Calculated properties

## titanium niobium nitride (Ti2NbN3) in #139, (001)-oriented surface, 12.8 Å slab
LDA results
workfunction: 3.61 eV

## ordered Sn0.3Ge0.3Si0.4 in #160
PET-OMAD-S (machine-learned potential) results
formation energy from the elements: 0.09 eV/atom

## RuCoNi intermetallic in #156, (11-20)-oriented surface, 5.2 Å slab
PBE results
density of electronic states g(E) within roughly 0.2 eV on either side of the Fermi level: 1.677 states/eV per atom
spin polarization near the Fermi level: -22.89 %
maximum site-projected spin moment: 1.893 Bohr magnetons

## ordered CuIn0.5Ga0.5O2 in #164, Mg_Ga, sublattice concentration 1/4
PBE results
lattice parameter along the a axis: 3.206 angstrom
unit cell dimension c: 11.63 angstrom
average bond length at the dopant site (6 nearest neighbors): 2.153 angstrom
change in cell volume per atom: 0.636 %

## L12 FePd3 in Pm-3m, (111) surface, 6.7 Å film
EAM (force field) results
surface energy: 1.56 J/m²

## ordered YAl0.5Ga1.5N3 in #1
r2SCAN+rVV10 results
computed band-gap energy: 2.85 eV

## iron cobalt nickel boride (Fe2CoNiB2) in #8
PBEsol results
calculated density: 8.081 g/cm^3
average nearest-neighbour interatomic distance: 2.094 angstrom
lattice parameter along the a axis: 7.039 angstrom
b: 4.157 angstrom
unit cell dimension c: 4.979 angstrom
β (conventional cell): 135.0 deg

## NbCo2Al intermetallic in #123, Al_Co⁰, 32-atom supercell
PBE results
density of electronic states g(E) within roughly 0.4 eV on either side of the Fermi level: 0.723 states/eV per atom

## ordered Mg0.5Zn0.5O in #12
r²SCAN results
lattice parameter along the a axis: 15.57 angstrom
b: 2.998 angstrom
unit cell dimension c: 5.185 angstrom

## ordered In0.4Ga0.6As0.8Sb0.2 in #8
r2SCAN+D3(BJ) results
remark: doubtful: it includes the strain energy of another functional's geometry
formation energy from the elements: -0.36 eV/atom

## θ-TaN in #187, V_Ta⁰, 36-atom supercell
PBE results
density of electronic states g(E) within roughly 0.4 eV on either side of the Fermi level: 0.197 states/eV per atom

## Janus SnSSe in P3m1, Br substituting for S, 1 in 9
PBEsol+D3(BJ) results
remark: doubtful: it includes the strain energy of another functional's geometry
energy of substitution: -0.24 eV

## ordered HgSe0.5Te0.5 in #156, (11-20)-oriented surface, 8.8 Å slab
HSEsol results
conduction band minimum below the vacuum level: 4.25 eV

## Al2NP in #156, (11-20)-oriented surface, 5.2 Å slab
HSE06 results
computed band-gap energy: 2.31 eV

## ordered CsPbI2.5Br0.5 in #139
PBE+D3(BJ) results
electron effective mass m*: 0.17 mₑ

## Nb, film, in (111) orientation,, approximately 8 Å thick
PBEsol results
density of electronic states g(E) within roughly 0.2 eV on either side of the Fermi level: 1.294 states/eV per atom

## Ta2VCN2 in Amm2
PBE results
formation energy from the elements: -0.85 eV/atom

## ZrW2 in I41/amd, neutral Zr vacancy, under -2.4% of biaxial strain in the (001) plane, 24-atom cell
LAK results
density of electronic states g(E) within roughly 0.4 eV on either side of the Fermi level: 0.686 states/eV per atom

## indium aluminum nitride (In5AlN6) in #156, V_In⁰ (site 1 of 5), 36-atom supercell
r2SCANh+D4 results
M_tot per cell: 3 Bohr magnetons
maximum site-projected spin moment: 0.647 Bohr magnetons

## ZnN2O6 in #205
PBE results
computed largest gap near E_F: 3.405 eV
computed gap between the highest occupied and lowest unoccupied levels: 3.405 eV

## ordered PbS0.6Se0.4 in #166, (11-20)-oriented surface, 6.3 Å slab
r²SCAN results
conduction band minimum below the vacuum level: 4.23 eV

## vacancy-ordered double perovskite Rb2SnCl6 in Fm-3m
PBE results
shear modulus (VRH average): 5.11 GPa
Young's modulus E in the Hill approximation: 13.11 GPa
second-order elastic constant C11: 15.25 GPa
second-order elastic constant C12: 7.43 GPa
second-order elastic constant C44: 6.12 GPa
polycrystalline Poisson's ratio ν (Hill average): 0.282

## θ-Al2O3, (001)-oriented surface, 10.9 Å slab
PBEsol results
computed minimum direct band gap: 2.735 eV
experiment: bulk Al2O3 (R-3c): band gap 8.8 eV

## Ga3AsSb2 in #44, (010)-oriented surface, 6.4 Å slab
LDA results
ionization potential: 5.02 eV